Calculations on Na2Ga2GeS6 in No. 43 with vdW-DF2 yield a formation energy of -0.9 eV/atom.
Calculations on LuMnO3 in P63cm with B3LYP yield a formation energy of -3.0 eV/atom.
With revTPSS, we obtain for wurtz-stannite Cu2MgSiS4 a formation energy of -0.7 eV/atom.
With PBE, we obtain for Gd4GaSbS9 in No. 41 a formation energy of -1.6 eV/atom.
Calculations on tetragonal ADA (NH6AsO4) with optB88-vdW yield a formation energy of -0.9 eV/atom. In experiments on NH6AsO4 (I-42d), the formation enthalpy is -1059.8 kJ/mol (single crystal, 298.15 K).
With r2SCANh, we obtain for B2 NiGa in No. 221 a formation energy of -0.4 eV/atom. Experiment gives it a formation enthalpy of -91 kJ/mol, or -0.47 eV/atom (B2).
Calculations on tetragonal KO2 in I4/mmm with RPBE yield a formation energy of -0.8 eV/atom. Measurements on it find a formation enthalpy of -67.6 kcal/mol (298 K).
With MACE-MPA-0 (a learned potential that was trained on PBE), at its own relaxed structure and not DFT's, we obtain for Tl2O in No. 166 a formation energy of -0.6 eV/atom. Experimentally, it has a formation enthalpy of -42.7 kcal/mol (298 K).
With PBE, we obtain for RbCuZrS3 in Cmcm a formation energy of -1.3 eV/atom.
With PBE+D3, we obtain for alpha-GaN a formation energy of -0.5 eV/atom. In the lab, it shows a formation enthalpy of -160 kJ/mol.
With PBE+D3, we obtain for rocksalt UO a formation energy of -2.2 eV/atom.
Calculations on rocksalt NdN with r2SCAN+D3 yield a formation energy of -1.7 eV/atom. In experiments on NdN (Fm-3m), the formation enthalpy is -73 kcal/mol (NaCl type).
With BLYP, we obtain for Pb4FeSb6S14 in No. 14 (remark: it relaxed far from the starting structure) a formation energy of -0.3 eV/atom.
Calculations on cotunnite-type SnCl2 with B3LYP (remark: it relaxed far from the starting structure) yield a formation energy of -1.1 eV/atom. In experiments on it, the formation enthalpy is -325.1 kJ/mol, or -1.123 eV/atom (298 K, tabulated standard enthalpy of formation).
With LDA, we obtain for MgCu2 in Fd-3m a formation energy of -0.1 eV/atom. In experiments on it, the formation enthalpy is -33.55 kJ/mol, or -0.1159 eV/atom (298 K).
Calculations on Li3Al2 in No. 166 with vdW-DF3-opt2 yield a formation energy of -0.2 eV/atom.
With vdW-DF3-opt2, we obtain for PbAlO(BO3) in No. 62 a formation energy of -2.5 eV/atom.
With PET-OMATPES (a learned potential that was trained on r2SCAN), at its own relaxed structure and not DFT's, we obtain for orthorhombic SiP in Cmc21 a formation energy of -0.2 eV/atom. Experimentally, it has a formation enthalpy of -62 kJ/mol (298 K, relative to white phosphorus).
With optB86b-vdW, we obtain for cubic La2O3 in Ia-3 a formation energy of -3.6 eV/atom. In experiments on La2O3 (P-3m1), the formation enthalpy is -1797 kJ/mol, or -3.7249 eV/atom.
Calculations on LaAu2Ge2 in No. 139 with HSE06 yield a formation energy of -0.7 eV/atom.
Calculations on cubic Laves phase ZrCo2 with HSE06+D3 yield a formation energy of -0.2 eV/atom. Experiment gives ZrCo2 (Fd-3m) a formation enthalpy of -107 kJ/mol (298 K, direct synthesis calorimetry).
With B3LYP, we obtain for Ba2ZnWO6 in No. 225 a formation energy of -2.6 eV/atom.
Calculations on hexagonal Ce3Al with vdW-DF-cx yield a formation energy of -0.1 eV/atom. Experimentally, it has a formation enthalpy of -110 kJ/mol (give or take 0.02, at 300 K, by direct isoperibol calorimetry).
With BEEF-vdW, we obtain for KV2O4(IO3)3 in No. 46 a formation energy of -1.2 eV/atom.
Calculations on YGa in No. 63 with r2SCAN yield a formation energy of -0.8 eV/atom. Measurements on it find a formation enthalpy of -140 kJ/mol (powder, high-temperature direct synthesis calorimetry).
Calculations on rhombohedral BiI3 in No. 148 with PBEsol yield a formation energy of -0.4 eV/atom. As measured, it has a formation enthalpy of -151 kJ/mol (298 K).
Calculations on K4Nb2S11 in Pca21 with rVV10 yield a formation energy of -1.0 eV/atom.
Calculations on α-Al2O3 in No. 167 with BEEF-vdW yield a formation energy of -3.0 eV/atom. As measured, it has a formation enthalpy of -1675 kJ/mol (298.15 K).
With vdW-DF3-opt2, we obtain for EuGa2Se4 in No. 70 a formation energy of -1.0 eV/atom.
With PBEsol, we obtain for Pd2In3 in No. 164 a formation energy of -0.5 eV/atom. In the lab, it shows a formation enthalpy of -285 kJ/mol (at 300 K, by direct drop calorimetry).
Calculations on perovskite KCoF3 with PBE yield a formation energy of -2.2 eV/atom.
With SCAN, we obtain for L21 Mn2VGa a formation energy of -0.3 eV/atom.